TaSi7C8 (R3m)
functional: GGA-PBEsol
remark: doubtful
DOS within ~0.4 eV of E_F: 0.171 states/eV per atom

lanthanum copper oxysulfide (P4/nmm), uniaxial strain ∥ [110]: -1.5%
functional: GGA-PBEsol
strain energy per atom: 1.515 meV atom⁻¹
tension-positive uniaxial stress: -1.928 GPa

Li2CdPb (Fm-3m)
functional: PET-OMat-S (machine-learned potential)
polycrystalline shear modulus in the Voigt-Reuss-Hill approximation: 12.64 GPa
E_VRH: 33.48 GPa
elastic constant C11: 36.70 GPa
elastic constant C12: 29.36 GPa
elastic constant C44: 26.97 GPa
ν_VRH: 0.325

CrMnB8 (C2/m)
functional: MACE-MPA-0 (machine-learned potential)
polycrystalline shear modulus in the Voigt-Reuss-Hill approximation: 206.3 GPa
E_VRH: 503.6 GPa
ν_VRH: 0.220
longitudinal wave speed c_L in a polycrystal: 11.56 km/s
polycrystalline shear wave velocity: 6.924 km/s
Debye temperature from elastic constants: 1167 K

Sn2SeTe (R-3m)
functional: GGA-PBEsol
average volume per atom: 28.6 Å^3/atom

ScGaN2 (P-4m2), uniaxial strain ∥ [100]: +4.5%
functional: GGA-PBE
hole effective mass (harmonic mean over directions): 1.396 m_0

InGaSeTe (Ima2), ε_biax = +1.5% in the (001) plane, all other strains zero
functional: r²SCAN
strain energy per atom: 2.437 meV atom⁻¹
mean in-plane stress (negative in compression): 0.955 GPa

InGa2BP4 (P3m1), P3m1 order with 40% unlike pairs
functional: GGA-PBE
unit-cell parameter a: 3.788 Å
lattice parameter c: 12.73 Å
density ρ: 4.081 g/cm3
mean nearest-neighbour distance: 2.263 Å

CoCuIn3 (P3m1), -1% biaxial strain in the (11-20) plane
functional: revPBE
DOS within ~0.2 eV of E_F: 0.408 states/eV per atom

SnZnS2 (Cm)
functional: LDA (VWN)
calculated direct gap E_g,dir: 1.261 eV

Pb4Sn3S5Se2 (R3m), -1% (0001) biaxial strain
functional: GGA-PBE
strain energy per atom: 1.362 meV atom⁻¹
mean in-plane stress (negative in compression): -0.788 GPa

silver (Fm-3m)
functional: GGA-PBEsol
mean Fermi velocity ⟨v_F⟩: 14.12 10⁵ m/s

Pb2SnZrO6 (P4/mmm)
functional: GGA-PBEsol
remark: without LO-TO splitting
ω_max(Γ): 749 cm^-1

cubic STO (Pm-3m), uniaxial strain ∥ [001]: -1%
functional: GGA-PBE
strain energy per atom: 1.142 meV atom⁻¹
tension-positive uniaxial stress: -2.827 GPa

SiSI2 (C2/m)
functional: rev-vdW-DF2
DOS within ~0.2 eV of E_F: 0.434 states/eV per atom

21R-silicon carbide (R3m)
functional: LDA
hole effective mass (harmonic mean over directions): 0.637 m_0
measured: SiC (alpha, wurtzite, P63mc): hole mass 1 m_e (300 K)

spinel LiTi2O4 (Fd-3m), +3% (001) biaxial strain
functional: GGA-PBE
density ρ: 3.576 g/cm3
mean nearest-neighbour distance: 2.007 Å
minimum first-shell coordination distance d_min of O: 2.000 Å
longest center-to-vertex distance in the O coordination polyhedron: 2.051 Å
strain perpendicular to the (001) plane: -2.919 %

PtNiSi2 (Pmc21), uniaxial strain ∥ [010]: -1%
functional: r2SCAN+rVV10
remark: doubtful: it includes the strain energy of another functional's geometry
strain energy per atom: -0.673 meV atom⁻¹

Hf3TiN4 (Pm-3m)
functional: r²SCAN
unit-cell parameter a: 4.460 Å
density ρ: 11.97 g/cm3
mean nearest-neighbour distance: 2.230 Å

Ga2SiO5 (Pnnm)
functional: SevenNet-l3i5+D3(BJ) (machine-learned potential)
frequency of the lowest Γ-point optical mode (negative values denote imaginary frequencies): 79.65 cm^-1

MnNiCl4 (Cmmm), +2.25% [001]/[010] shear strain
functional: PBEsol+U
maximum local spin moment: 4.579 μ_B

galena (lead(II) sulfide), ε_biax = +1.5% in the (001) plane, all other strains zero
functional: GGA-PBE
remark: without LO-TO splitting
ω_max(Γ): 45 cm^-1
measured: unstrained PbS (Fm-3m): highest zone-centre phonon 65 cm⁻¹ (at 300 K)

MoCo2Al (P4/mmm), in the TiCo2Al lattice
functional: GGA-PBE
DOS within ~0.2 eV of E_F: 0.665 states/eV per atom
mean Fermi velocity ⟨v_F⟩: 2.670 10⁵ m/s
spin polarisation in the vicinity of the Fermi level: 73.40 %
maximum local spin moment: 1.167 μ_B

CdZnSSe (P3m1), uniaxial strain ∥ [0001]: -2.4%
functional: PET-MAD-S 1.6 (machine-learned potential)
average volume per atom: 23.8 Å^3/atom